rhombohedral AlSiCN (R3m), temperature: 300, grain: 2 / Boltzmann equation in r2SCAN / average lattice thermal conductivity at 300 K from the Boltzmann transport equation with r2SCAN 258.95 W/m-K / smallest eigenvalue of the κL tensor at 300 K (r2SCAN-BTE) 220.37 W/m-K / κL,max/κL,min at 300 K (r2SCAN, BTE) 1.26 / ⟨Γ/ω⟩ (phonon BTE, r2SCAN, 300 K) 0.16 % / Wigner coherence term as a fraction of the total lattice thermal conductivity at 300 K (r2SCAN, Boltzmann transport) 0.21 % / average lattice thermal conductivity at 300 K for a grain size of 2 nm (BTE, r2SCAN) 4.67 W/m-K
rhombohedral MgHf(BO3)2 (R-3), temperature: 300 / Boltzmann equation in r2SCAN / average lattice thermal conductivity at 300 K from the Boltzmann transport equation with r2SCAN 9.24 W/m-K / smallest eigenvalue of the κL tensor at 300 K (r2SCAN-BTE) 7.79 W/m-K / κL,max/κL,min at 300 K (r2SCAN, BTE) 1.28 / ⟨Γ/ω⟩ (phonon BTE, r2SCAN, 300 K) 1.22 % / Wigner coherence term as a fraction of the total lattice thermal conductivity at 300 K (r2SCAN, Boltzmann transport) 2.94 %
indium monoantimonide-I, temperature: 300 / Boltzmann equation in r2SCAN+rVV10 / average lattice thermal conductivity at 300 K from the Boltzmann transport equation with r2SCAN 15.72 W/m-K / smallest eigenvalue of the κL tensor at 300 K (r2SCAN-BTE) 15.72 W/m-K / κL,max/κL,min at 300 K (r2SCAN, BTE) 1.00 / mean phonon Γ/ω (r2SCAN+vdW, 300 K) 1.0 % / Wigner coherence term as a fraction of the total lattice thermal conductivity at 300 K (r2SCAN, Boltzmann transport) 0.77 % [lab value: thermal conductivity 17 W/(m K) (zincblende, 298 K)]
monoclinic PON (phosphoryl nitride) (Cc), temperature: 300 / Boltzmann equation in r2SCAN / average lattice thermal conductivity at 300 K from the Boltzmann transport equation with r2SCAN 52.12 W/m-K / r2SCAN phonon thermal conductivity κph in the direction of poorest heat conduction at 300 K 48.6 W/m-K / κL,max/κL,min at 300 K (r2SCAN, BTE) 1.13 / ⟨Γ/ω⟩ (phonon BTE, r2SCAN, 300 K) 0.70 % / Wigner coherence term as a fraction of the total lattice thermal conductivity at 300 K (r2SCAN, Boltzmann transport) 0.00 %
alpha-PbO2-type germanium(IV) oxide (Pbcn), temperature: 300, grain: 20 / Boltzmann equation in r2SCAN / average lattice thermal conductivity at 300 K from the Boltzmann transport equation with r2SCAN 28.92 W/m-K / smallest eigenvalue of the κL tensor at 300 K (r2SCAN-BTE) 25.15 W/m-K / κL,max/κL,min at 300 K (r2SCAN, BTE) 1.24 / ⟨Γ/ω⟩ (phonon BTE, r2SCAN, 300 K) 0.86 % / Wigner coherence term as a fraction of the total lattice thermal conductivity at 300 K (r2SCAN, Boltzmann transport) 1.42 % / direction-averaged κL (r2SCAN, 300 K, 20 nm grains) 9.1 W/m-K [lab value: GeO2 (P42/mnm): thermal conductivity 52.9 W/(m K) (film, 1100 nm, along c, 300 K, time-domain thermoreflectance)]
LaOs3IrSb12 (R-3), temperature: 300 / Boltzmann equation in r2SCAN / average lattice thermal conductivity at 300 K from the Boltzmann transport equation with r2SCAN 1.99 W/m-K / smallest eigenvalue of the κL tensor at 300 K (r2SCAN-BTE) 1.95 W/m-K / κL,max/κL,min at 300 K (r2SCAN, BTE) 1.03 / average frequency-normalised phonon broadening at 300 K at the r2SCAN level 1.5 % / Wigner coherence term as a fraction of the total lattice thermal conductivity at 300 K (r2SCAN, Boltzmann transport) 8.82 %
tetragonal BaGe2As2 (P4_2mc), temperature: 300 / Boltzmann equation in r2SCAN / average lattice thermal conductivity at 300 K from the Boltzmann transport equation with r2SCAN 1.56 W/m-K / smallest eigenvalue of the κL tensor at 300 K (r2SCAN-BTE) 1.54 W/m-K / κL,max/κL,min at 300 K (r2SCAN, BTE) 1.02 / ⟨Γ/ω⟩ (phonon BTE, r2SCAN, 300 K) 1.56 % / Wigner coherence term as a fraction of the total lattice thermal conductivity at 300 K (r2SCAN, Boltzmann transport) 8.42 %
HgAsP (Pna21), temperature: 300 / Boltzmann equation in r2SCAN / average lattice thermal conductivity at 300 K from the Boltzmann transport equation with r2SCAN 1.09 W/m-K / smallest eigenvalue of the κL tensor at 300 K (r2SCAN-BTE) 0.85 W/m-K / κL,max/κL,min at 300 K (r2SCAN, BTE) 1.59 / ⟨Γ/ω⟩ (phonon BTE, r2SCAN, 300 K) 2.32 % / Wigner coherence term as a fraction of the total lattice thermal conductivity at 300 K (r2SCAN, Boltzmann transport) 5.75 %
trigonal MgAs2O6 (P-31m), temperature: 300, grain: 20 / Boltzmann equation in r2SCAN / average lattice thermal conductivity at 300 K from the Boltzmann transport equation with r2SCAN 19.64 W/m-K / smallest eigenvalue of the κL tensor at 300 K (r2SCAN-BTE) 9.38 W/m-K / κL,max/κL,min at 300 K (r2SCAN, BTE) 2.64 / ⟨Γ/ω⟩ (phonon BTE, r2SCAN, 300 K) 0.89 % / Wigner coherence term as a fraction of the total lattice thermal conductivity at 300 K (r2SCAN, Boltzmann transport) 1.45 % / direction-averaged κL (r2SCAN, 300 K, 20 nm grains) 7 W/m-K
PtSnO4 (Pnma), temperature: 300 / Boltzmann equation in r2SCAN / average lattice thermal conductivity at 300 K from the Boltzmann transport equation with r2SCAN 38.66 W/m-K / r2SCAN phonon thermal conductivity κph in the direction of poorest heat conduction at 300 K 5.95 W/m-K / κL,max/κL,min (r2SCAN, 300 K) 14.2 / average frequency-normalised phonon broadening at 300 K at the r2SCAN level 0.5 % / Wigner coherence term as a fraction of the total lattice thermal conductivity at 300 K (r2SCAN, Boltzmann transport) 1.00 %
tetragonal Ag2BeGeTe4 (I-4), temperature: 300 / Boltzmann equation in r2SCAN / average lattice thermal conductivity at 300 K from the Boltzmann transport equation with r2SCAN 1.71 W/m-K / smallest eigenvalue of the κL tensor at 300 K (r2SCAN-BTE) 1.55 W/m-K / κL,max/κL,min at 300 K (r2SCAN, BTE) 1.16 / ⟨Γ/ω⟩ (phonon BTE, r2SCAN, 300 K) 2.87 % / Wigner coherence term as a fraction of the total lattice thermal conductivity at 300 K (r2SCAN, Boltzmann transport) 4.84 %
monoclinic AgAl2Ge2As5 (C2), temperature: 300, grain: 50 / Boltzmann equation in r2SCAN / average lattice thermal conductivity at 300 K from the Boltzmann transport equation with r2SCAN 8.05 W/m-K / smallest eigenvalue of the κL tensor at 300 K (r2SCAN-BTE) 7.88 W/m-K / κL,max/κL,min at 300 K (r2SCAN, BTE) 1.05 / ⟨Γ/ω⟩ (phonon BTE, r2SCAN, 300 K) 0.76 % / Wigner coherence term as a fraction of the total lattice thermal conductivity at 300 K (r2SCAN, Boltzmann transport) 0.99 % / direction-averaged κL (r2SCAN, 300 K, 50 nm grains) 2.4 W/m-K
cubic Bi2Nb3Te5 (I-43m), temperature: 300 / Boltzmann equation in r2SCAN+rVV10 / average lattice thermal conductivity at 300 K from the Boltzmann transport equation with r2SCAN 6.99 W/m-K / smallest eigenvalue of the κL tensor at 300 K (r2SCAN-BTE) 6.99 W/m-K / κL,max/κL,min at 300 K (r2SCAN, BTE) 1.00 / ⟨Γ/ω⟩ (phonon BTE, r2SCAN, 300 K) 0.57 % / Wigner coherence term as a fraction of the total lattice thermal conductivity at 300 K (r2SCAN, Boltzmann transport) 2.30 %
triclinic Sn4WO11 (P-1), temperature: 300 / Boltzmann equation in r2SCAN / average lattice thermal conductivity at 300 K from the Boltzmann transport equation with r2SCAN 13.91 W/m-K / r2SCAN phonon thermal conductivity κph in the direction of poorest heat conduction at 300 K 9.20 W/m-K / κL,max/κL,min at 300 K (r2SCAN, BTE) 1.89 / ⟨Γ/ω⟩ (phonon BTE, r2SCAN, 300 K) 0.88 % / Wigner coherence term as a fraction of the total lattice thermal conductivity at 300 K (r2SCAN, Boltzmann transport) 3.18 %
hexagonal GaSiAsSe (P-6m2), temperature: 300 / Boltzmann equation in r2SCAN+D4 / average lattice thermal conductivity at 300 K from the Boltzmann transport equation with r2SCAN 36.21 W/m-K / smallest eigenvalue of the κL tensor at 300 K (r2SCAN-BTE) 1.17 W/m-K / κ_lat anisotropy (most conductive over least conductive direction) at T = 300 K in r2SCAN with a dispersion correction 46.0 / mean phonon Γ/ω (r2SCAN+vdW, 300 K) 0.5 % / Wigner coherence term as a fraction of the total lattice thermal conductivity at 300 K (r2SCAN, Boltzmann transport) 0.10 %
monoclinic Tl2La2GeSiO8 (P2_1), temperature: 300 / Boltzmann equation in r2SCAN / average lattice thermal conductivity at 300 K from the Boltzmann transport equation with r2SCAN 1.45 W/m-K / smallest eigenvalue of the κL tensor at 300 K (r2SCAN-BTE) 1.37 W/m-K / κL,max/κL,min at 300 K (r2SCAN, BTE) 1.10 / average frequency-normalised phonon broadening at 300 K at the r2SCAN level 2.8 % / Wigner coherence term as a fraction of the total lattice thermal conductivity at 300 K (r2SCAN, Boltzmann transport) 20.64 %
hexagonal PtGa2V2Te7 (P6_3/mmc) / Boltzmann equation in r2SCAN+D4 (remark: without scattering by spins) / average lattice thermal conductivity at 300 K from the Boltzmann transport equation with r2SCAN 8.61 W/m-K
ZnAlP2N5 (Cm), temperature: 300, grain: 20 / Boltzmann equation in r2SCAN / average lattice thermal conductivity at 300 K from the Boltzmann transport equation with r2SCAN 44.81 W/m-K / smallest eigenvalue of the κL tensor at 300 K (r2SCAN-BTE) 30.41 W/m-K / κL,max/κL,min at 300 K (r2SCAN, BTE) 2.07 / ⟨Γ/ω⟩ (phonon BTE, r2SCAN, 300 K) 0.57 % / Wigner coherence term as a fraction of the total lattice thermal conductivity at 300 K (r2SCAN, Boltzmann transport) 0.28 % / direction-averaged κL (r2SCAN, 300 K, 20 nm grains) 10.0 W/m-K
tetragonal CaPb4Se5 (I4/m), temperature: 300 / Boltzmann equation in r2SCAN+rVV10 / average lattice thermal conductivity at 300 K from the Boltzmann transport equation with r2SCAN 1.49 W/m-K / smallest eigenvalue of the κL tensor at 300 K (r2SCAN-BTE) 1.43 W/m-K / κL,max/κL,min at 300 K (r2SCAN, BTE) 1.12 / ⟨Γ/ω⟩ (phonon BTE, r2SCAN, 300 K) 6.00 % / Wigner coherence term as a fraction of the total lattice thermal conductivity at 300 K (r2SCAN, Boltzmann transport) 16.62 %
Tl4Si2Te5Se (P21), temperature: 300 / Boltzmann equation in r2SCAN+rVV10 / average lattice thermal conductivity at 300 K from the Boltzmann transport equation with r2SCAN 0.22 W/m-K / smallest eigenvalue of the κL tensor at 300 K (r2SCAN-BTE) 0.19 W/m-K / κL,max/κL,min at 300 K (r2SCAN, BTE) 1.39 / ⟨Γ/ω⟩ (phonon BTE, r2SCAN, 300 K) 6.95 % / Wigner coherence term as a fraction of the total lattice thermal conductivity at 300 K (r2SCAN, Boltzmann transport) 49.99 %
cubic MgO (magnesium monoxide) (Fm-3m), temperature: 300, grain: 20 / Boltzmann equation in r2SCAN / average lattice thermal conductivity at 300 K from the Boltzmann transport equation with r2SCAN 58.26 W/m-K / smallest eigenvalue of the κL tensor at 300 K (r2SCAN-BTE) 58.26 W/m-K / κL,max/κL,min at 300 K (r2SCAN, BTE) 1.00 / ⟨Γ/ω⟩ (phonon BTE, r2SCAN, 300 K) 0.72 % / Wigner coherence term as a fraction of the total lattice thermal conductivity at 300 K (r2SCAN, Boltzmann transport) 0.40 % / direction-averaged κL (r2SCAN, 300 K, 20 nm grains) 20.0 W/m-K [lab value: thermal conductivity 37.7 W/(m K) (cubic, 311 K)]
rhombohedral LaInN2 (R-3m), temperature: 300 / Boltzmann equation in r2SCAN / average lattice thermal conductivity at 300 K from the Boltzmann transport equation with r2SCAN 4.03 W/m-K / smallest eigenvalue of the κL tensor at 300 K (r2SCAN-BTE) 3.99 W/m-K / κL,max/κL,min at 300 K (r2SCAN, BTE) 1.03 / average frequency-normalised phonon broadening at 300 K at the r2SCAN level 5.6 % / Wigner coherence term as a fraction of the total lattice thermal conductivity at 300 K (r2SCAN, Boltzmann transport) 7.15 %
Sb4Te2Se (R-3m), temperature: 300 / Boltzmann equation in r2SCAN+rVV10 (remark: without scattering by electrons; metallic, and in good metals electrons carry most of the heat; the lattice part leaves out scattering by electrons, so may be too high) / average lattice thermal conductivity at 300 K from the Boltzmann transport equation with r2SCAN 1.63 W/m-K / smallest eigenvalue of the κL tensor at 300 K (r2SCAN-BTE) 0.40 W/m-K / κ_lat anisotropy (most conductive over least conductive direction) at T = 300 K in r2SCAN with a dispersion correction 5.5
Zn2AlPN4 (I-4), temperature: 300 / Boltzmann equation in r2SCAN / average lattice thermal conductivity at 300 K from the Boltzmann transport equation with r2SCAN 41.34 W/m-K / r2SCAN phonon thermal conductivity κph in the direction of poorest heat conduction at 300 K 39.0 W/m-K / κL,max/κL,min at 300 K (r2SCAN, BTE) 1.18 / ⟨Γ/ω⟩ (phonon BTE, r2SCAN, 300 K) 0.63 % / Wigner coherence term as a fraction of the total lattice thermal conductivity at 300 K (r2SCAN, Boltzmann transport) 0.34 %
trigonal NaGa3SnP4 (P3m1), temperature: 300 / Boltzmann equation in r2SCAN+rVV10 / average lattice thermal conductivity at 300 K from the Boltzmann transport equation with r2SCAN 8.74 W/m-K / lattice thermal conductivity along the least conductive direction at 300 K (dispersion-corrected r2SCAN) 1.88 W/m-K / κ_lat anisotropy (most conductive over least conductive direction) at T = 300 K in r2SCAN with a dispersion correction 6.5 / mean phonon Γ/ω (r2SCAN+vdW, 300 K) 1.0 % / Wigner coherence term as a fraction of the total lattice thermal conductivity at 300 K (r2SCAN, Boltzmann transport) 0.79 %
BaBe3O4 (P-62c), temperature: 300, grain: 20 / Boltzmann equation in r2SCAN / average lattice thermal conductivity at 300 K from the Boltzmann transport equation with r2SCAN 16.29 W/m-K / smallest eigenvalue of the κL tensor at 300 K (r2SCAN-BTE) 13.27 W/m-K / κL,max/κL,min at 300 K (r2SCAN, BTE) 1.34 / ⟨Γ/ω⟩ (phonon BTE, r2SCAN, 300 K) 1.07 % / Wigner coherence term as a fraction of the total lattice thermal conductivity at 300 K (r2SCAN, Boltzmann transport) 2.67 % / direction-averaged κL (r2SCAN, 300 K, 20 nm grains) 6.3 W/m-K
2H-CuAlO2 (P63/mmc), temperature: 300 / Boltzmann equation in r2SCAN / average lattice thermal conductivity at 300 K from the Boltzmann transport equation with r2SCAN 64.57 W/m-K / smallest eigenvalue of the κL tensor at 300 K (r2SCAN-BTE) 55.61 W/m-K / κL,max/κL,min at 300 K (r2SCAN, BTE) 1.48 / ⟨Γ/ω⟩ (phonon BTE, r2SCAN, 300 K) 1.61 % / Wigner coherence term as a fraction of the total lattice thermal conductivity at 300 K (r2SCAN, Boltzmann transport) 0.34 % [lab value: CuAlO2 (delafossite, R-3m): thermal conductivity 3.5 W/(m K) (298 K)]
tetragonal ordered Mg0.5Zn0.5S (P-4m2), temperature: 300, grain: 20 / Boltzmann equation in r2SCAN / average lattice thermal conductivity at 300 K from the Boltzmann transport equation with r2SCAN 17.57 W/m-K / smallest eigenvalue of the κL tensor at 300 K (r2SCAN-BTE) 15.05 W/m-K / κL,max/κL,min at 300 K (r2SCAN, BTE) 1.25 / ⟨Γ/ω⟩ (phonon BTE, r2SCAN, 300 K) 0.96 % / Wigner coherence term as a fraction of the total lattice thermal conductivity at 300 K (r2SCAN, Boltzmann transport) 0.52 % / direction-averaged κL (r2SCAN, 300 K, 20 nm grains) 4.6 W/m-K
tetragonal Be6SiO8 (P-42m), temperature: 300 / Boltzmann equation in r2SCAN / average lattice thermal conductivity at 300 K from the Boltzmann transport equation with r2SCAN 103.06 W/m-K / r2SCAN phonon thermal conductivity κph in the direction of poorest heat conduction at 300 K 100.7 W/m-K / κL,max/κL,min at 300 K (r2SCAN, BTE) 1.07 / ⟨Γ/ω⟩ (phonon BTE, r2SCAN, 300 K) 0.25 % / Wigner coherence term as a fraction of the total lattice thermal conductivity at 300 K (r2SCAN, Boltzmann transport) 0.46 %
Cd2ZnBe7Te10 (P-4m2), temperature: 300 / Boltzmann equation in r2SCAN+rVV10 / average lattice thermal conductivity at 300 K from the Boltzmann transport equation with r2SCAN 8.00 W/m-K / lattice thermal conductivity along the least conductive direction at 300 K (dispersion-corrected r2SCAN) 2.83 W/m-K / κ_lat anisotropy (most conductive over least conductive direction) at T = 300 K in r2SCAN with a dispersion correction 3.7 / mean phonon Γ/ω (r2SCAN+vdW, 300 K) 0.9 % / Wigner coherence term as a fraction of the total lattice thermal conductivity at 300 K (r2SCAN, Boltzmann transport) 2.11 %
tetragonal CdSb2 (I4_122), temperature: 300 / Boltzmann equation in r2SCAN+rVV10 / average lattice thermal conductivity at 300 K from the Boltzmann transport equation with r2SCAN 1.72 W/m-K / smallest eigenvalue of the κL tensor at 300 K (r2SCAN-BTE) 1.33 W/m-K / κL,max/κL,min at 300 K (r2SCAN, BTE) 1.90 / ⟨Γ/ω⟩ (phonon BTE, r2SCAN, 300 K) 3.10 % / Wigner coherence term as a fraction of the total lattice thermal conductivity at 300 K (r2SCAN, Boltzmann transport) 5.00 %
trigonal CaAs2O6 (P-31m), temperature: 300 / Boltzmann equation in r2SCAN / average lattice thermal conductivity at 300 K from the Boltzmann transport equation with r2SCAN 17.05 W/m-K / r2SCAN phonon thermal conductivity κph in the direction of poorest heat conduction at 300 K 7.80 W/m-K / κL,max/κL,min at 300 K (r2SCAN, BTE) 2.79 / ⟨Γ/ω⟩ (phonon BTE, r2SCAN, 300 K) 0.85 % / Wigner coherence term as a fraction of the total lattice thermal conductivity at 300 K (r2SCAN, Boltzmann transport) 1.92 %